Calculated properties

PET-OMAD-S (machine-learned potential) run on Ru2CuAl [Pmmm, orthorhombic] finished: volume per atom = 12.8 Å³/atom
BEEF-vdW run on Y3AlO [Pm-3m, cubic] finished: volume per atom = 21.3 Å³/atom
DFT-PBEsol run on Ruddlesden-Popper Ba2ZrO4 [I4/mmm, tetragonal], uniaxially strained by +1% along [100] finished: volume per atom = 16.7 Å³/atom [experiment: unstrained Ba2ZrO4 (I4/mmm): volume 17.16 Å³/atom (diffraction)]
HISS run on Cd4SnSe5 [I4/mmm, tetragonal], uniaxially strained by -1% along [110] finished: volume per atom = 23.4 Å³/atom
PET-OMAD-S (machine-learned potential) run on Al5N3P2 [R-3m] finished: volume per atom = 10.9 Å³/atom
DFT (LDA) run on CaPdZnGe [R3m, rhombohedral] finished: volume per atom = 19.3 Å³/atom
DFT-PBEsol run on Sr2Ir2AlSi [P4mm, tetragonal], (001) biaxial strain, ε = -3% finished: volume per atom = 22.5 Å³/atom
r2SCAN+rVV10 run on CuZnAl4 [I41/amd, tetragonal] finished: volume per atom = 16.3 Å³/atom
PET-MAD-S 1.6 (machine-learned potential) run on CsRbNaAlH6 [F-43m, cubic], (001) biaxial strain, ε = -1% finished: volume per atom = 14.9 Å³/atom
PET-OMAD-S (machine-learned potential) run on CaAuZn2Si [I4mm, tetragonal] finished: volume per atom = 18.2 Å³/atom
r2SCAN+rVV10 run on Zr3SeS [Cmcm, orthorhombic] finished: volume per atom = 20.5 Å³/atom
rev-vdW-DF2 run on tungstenite (tungsten disulphide) [P63/mmc, hexagonal], uniaxially strained by -1% along [1-100] finished: volume per atom = 17.9 Å³/atom [experiment: unstrained WS2 (P63/mmc): volume 17.68 Å³/atom (diffraction)]
r2SCAN+D3(BJ)-ATM run on LaSc2Ga3 [P4/mmm, tetragonal], (001) biaxial strain, ε = +0.8% finished: volume per atom = 21.0 Å³/atom
DFT-HSE06 run on Al4N3P [P3m1] finished: volume per atom = 12.4 Å³/atom
DFT-PBEsol run on Y2CoNiSe6 [R-3, rhombohedral] finished: volume per atom = 19.0 Å³/atom
optB86b-vdW run on Sc3AlC [Cmmm, orthorhombic] finished: volume per atom = 18.1 Å³/atom
DFT (LDA) run on NbGeAs [I4mm, tetragonal] finished: volume per atom = 16.0 Å³/atom
DFT (LDA) run on niobium diphosphide (NbP2) [P6/mmm, hexagonal] finished: volume per atom = 14.1 Å³/atom
PET-OMAD-S+D3(BJ) (machine-learned potential) run on tristrontium aluminate (Sr3Al2O6) [I4/mmm, tetragonal] finished: volume per atom = 12.4 Å³/atom
PET-OMAD-S (machine-learned potential) run on Ba5Te3SSe [Cm, monoclinic] finished: volume per atom = 38.4 Å³/atom
DFT-PBEsol run on SrSiP2 [I-42d, tetragonal] finished: volume per atom = 22.3 Å³/atom
DFT-PBEsol run on AlB2-type hafnium diboride [P6/mmm, hexagonal] finished: volume per atom = 9.7 Å³/atom [experiment: volume 9.90 Å³/atom (diffraction)]
DFT-r2SCAN run on Ti2AgAl3 [P2/m, monoclinic] finished: volume per atom = 16.0 Å³/atom
PET-OMat-S (machine-learned potential) run on Ni2Ge3O8 [C2/m] finished: volume per atom = 10.6 Å³/atom